First-principles data

According to r2SCAN+U+rVV10, CaMg3Cr8F48 (P-1) (remark: the magnetic order is undecided) has a maximum local magnetic moment of 0.85 μ_B, a saturation magnetic polarisation Js of 0.13 T and an energy of the lowest non-ferromagnetic order relative to the ferromagnetic state of 0.0 meV per magnetic atom.

According to r2SCAN, Sc12Co5Al (Immm) has a maximum local magnetic moment of 1.20 μ_B, a saturation magnetic polarisation Js of 0.00 T and a magnitude of the spin polarization at the Fermi level of 0.00 %.

At the r2SCAN+U level, hexagonal cesium manganese fluoride (#194) shows a maximum local magnetic moment of 4.29 μ_B, a saturation magnetic polarisation Js of 0.00 T and an energy of the lowest non-ferromagnetic order relative to the ferromagnetic state of -18 meV per magnetic atom. In experiments on CsMnF3 (Pm-3m), the ordered moment is 4.77 μB (for Mn, 10 K, neutron powder diffraction).

At the r2SCAN level, Zr3Co (#164) (remark: the magnetic order is undecided) shows a maximum local magnetic moment of 1.38 μ_B, a saturation magnetic polarisation Js of 0.00 T, a magnitude of the spin polarization at the Fermi level of 0.00 % and an energy of the lowest non-ferromagnetic order relative to the ferromagnetic state of -1 meV per magnetic atom.

At the r2SCAN level, Mn3Nb(PO4)6 (#146) (remark: the magnetic order is undecided) shows a maximum local magnetic moment of 2.50 μ_B, a saturation magnetic polarisation Js of 0.06 T, a magnitude of the spin polarization at the Fermi level of 90 % and an energy of the lowest non-ferromagnetic order relative to the ferromagnetic state of -15 meV per magnetic atom.

According to r2SCAN+U, BaTi4O6 (#123) has a maximum local magnetic moment of 0.67 μ_B, a saturation magnetic polarisation Js of 0.00 T and an energy of the lowest non-ferromagnetic order relative to the ferromagnetic state of -31 meV per magnetic atom.

At the r2SCAN+U level, Ba3NiO4 (R-3) shows a maximum local magnetic moment of 1.47 μ_B, a saturation magnetic polarisation Js of 0.00 T and an energy of the lowest non-ferromagnetic order relative to the ferromagnetic state of -1 meV per magnetic atom.

According to r2SCAN, NaCl-type gadolinium monoxide has a maximum local magnetic moment of 6.94 μ_B, a saturation magnetic polarisation Js of 0.00 T, a magnitude of the spin polarization at the Fermi level of 0.00 % and an energy of the lowest non-ferromagnetic order relative to the ferromagnetic state of -61 meV per magnetic atom.